Simulation summary

We ran SevenNet-l3i5 (machine-learned potential) on cubic AuO6ScSr2 [Fm-3m] (remark: without LO-TO splitting) and found that its highest-frequency Γ mode without LO–TO splitting is 730 cm-1.
We ran GGA-PBEsol on tetragonal CoRh4 [I4/m] (remark: without LO-TO splitting) and found that its highest-frequency Γ mode without LO–TO splitting is 237 cm-1.
We ran GGA-PBEsol on CdHgSSe [P3m1] (remark: without LO-TO splitting) and found that its highest-frequency Γ mode without LO–TO splitting is 256 cm-1.
We ran SevenNet-0 (machine-learned potential) on monoclinic Au8Pt3 [C2/m] (remark: without LO-TO splitting) and found that its highest-frequency Γ mode without LO–TO splitting is 112 cm-1.
We ran BLYP on cubic Ag3S4TiTl [P-43m] (remark: without LO-TO splitting) and found that its highest-frequency Γ mode without LO–TO splitting is 361 cm-1.
We ran HSEsol+SOC on cubic AlCuGaPt [F-43m] (remark: without LO-TO splitting) and found that its highest-frequency Γ mode without LO–TO splitting is 267 cm-1.
When monoclinic ordered Sr0.5Ca0.5As2 [C2/m] is calculated with PET-MAD-S 1.6 (machine-learned potential) (remark: without LO-TO splitting), the highest-frequency Γ mode without LO–TO splitting is 203 cm-1.
When Y2Ge3Si2 [C2/m] is calculated with GGA-PBEsol (remark: without LO-TO splitting), the highest-frequency Γ mode without LO–TO splitting is 384 cm-1.
When hexagonal Co3GeSi2Ti3 [P-6] is calculated with SevenNet-0 (machine-learned potential) (remark: without LO-TO splitting), the highest-frequency Γ mode without LO–TO splitting is 389 cm-1.
When hexagonal Mg5Sr [P6/mmm] is calculated with BLYP (remark: without LO-TO splitting), the highest-frequency Γ mode without LO–TO splitting is 276 cm-1.
We ran GGA-PBEsol on hexagonal Al2Cd3Sr [P6/mmm] (remark: without LO-TO splitting) and found that its highest-frequency Γ mode without LO–TO splitting is 276 cm-1.
When tetragonal BCd3N3 [P4/mmm] is calculated with GGA-PBEsol (remark: without LO-TO splitting), the highest-frequency Γ mode without LO–TO splitting is 1667 cm-1.
We ran SevenNet-0 (machine-learned potential) on rhombohedral CrO6ScTi2 [R3] (remark: without LO-TO splitting) and found that its highest-frequency Γ mode without LO–TO splitting is 435 cm-1.
We ran GGA-PBEsol on tetragonal BiLu2O2 [I4/mmm] (remark: without LO-TO splitting) and found that its highest-frequency Γ mode without LO–TO splitting is 564 cm-1.
We ran GGA-PBEsol on tetragonal Li2MnSiTe4 [I-42m] (remark: without LO-TO splitting) and found that its highest-frequency Γ mode without LO–TO splitting is 369 cm-1.
When β-indium(II) selenide [P6_3/mmc] (-1% equibiaxial strain in (0001)) is calculated with r²SCAN+D3(BJ) (remark: without LO-TO splitting), the highest-frequency Γ mode without LO–TO splitting is 233 cm-1. In experiments on unstrained InSe (P63/mmc), the highest zone-centre phonon is 227 cm⁻¹ (micro-Raman at room temperature).
When orthorhombic Ca2O3Zn [Immm] is calculated with r²SCAN+D3(BJ) (remark: without LO-TO splitting), the highest-frequency Γ mode without LO–TO splitting is 483 cm-1.
When CaNiCoC2 [I-4m2] is calculated with GGA-PBEsol (remark: without LO-TO splitting), the highest-frequency Γ mode without LO–TO splitting is 587 cm-1.
We ran rev-vdW-DF2 on 1T-platinum(IV) selenide (+1.5% equibiaxial strain in (0001)) (remark: without LO-TO splitting) and found that its highest-frequency Γ mode without LO–TO splitting is 209 cm-1.
We ran MACE-MPA-0 (machine-learned potential) on monoclinic LuNbO6Sr2 [C2/m] (remark: without LO-TO splitting) and found that its highest-frequency Γ mode without LO–TO splitting is 751 cm-1.
We ran GGA-PBEsol on tetragonal Cu5Hg [P4/mmm] (remark: without LO-TO splitting) and found that its highest-frequency Γ mode without LO–TO splitting is 237 cm-1.
When cubic Cr5O12Y3 [Ia-3d] is calculated with r²SCAN (remark: without LO-TO splitting), the highest-frequency Γ mode without LO–TO splitting is 727 cm-1.
When tetragonal AuFSeSr [P4/nmm] is calculated with GGA-PBEsol (remark: without LO-TO splitting), the highest-frequency Γ mode without LO–TO splitting is 279 cm-1.
We ran HSE on tetragonal Au4Ge3La [P4/mmm] (remark: without LO-TO splitting) and found that its highest-frequency Γ mode without LO–TO splitting is 243 cm-1.
When trigonal AgCu8 [P-31m] is calculated with PET-OMat-S (machine-learned potential) (remark: without LO-TO splitting), the highest-frequency Γ mode without LO–TO splitting is 222 cm-1.
When tetragonal CFe2SnV [P4/mmm] is calculated with GGA-PBEsol (remark: not the ground state; without LO-TO splitting), the highest-frequency Γ mode without LO–TO splitting is 660 cm-1.
We ran PET-OMAD-S (machine-learned potential) on monoclinic Ca3Cd4In2 [C2/m] (remark: without LO-TO splitting) and found that its highest-frequency Γ mode without LO–TO splitting is 184 cm-1.
We ran SevenNet-l3i5+D3(BJ) (machine-learned potential) on NaBaHfNbO6 [F-43m] (remark: without LO-TO splitting) and found that its highest-frequency Γ mode without LO–TO splitting is 852 cm-1.
When tetragonal ordered LaPt2Ga0.5Al1.5 [P-4m2] is calculated with HSE (remark: without LO-TO splitting), the highest-frequency Γ mode without LO–TO splitting is 322 cm-1.
We ran PET-MAD-S 1.6 (machine-learned potential) on orthorhombic Ga4IrPtSr2 [Amm2] (remark: without LO-TO splitting) and found that its highest-frequency Γ mode without LO–TO splitting is 201 cm-1.
We ran GGA-PBEsol on tetragonal P4Pt4Zr3 [I-42m] (remark: without LO-TO splitting) and found that its highest-frequency Γ mode without LO–TO splitting is 326 cm-1.
We ran PET-OMat-S (machine-learned potential) on tetragonal Al4CoPt5 [P4/mmm] (remark: without LO-TO splitting) and found that its highest-frequency Γ mode without LO–TO splitting is 329 cm-1.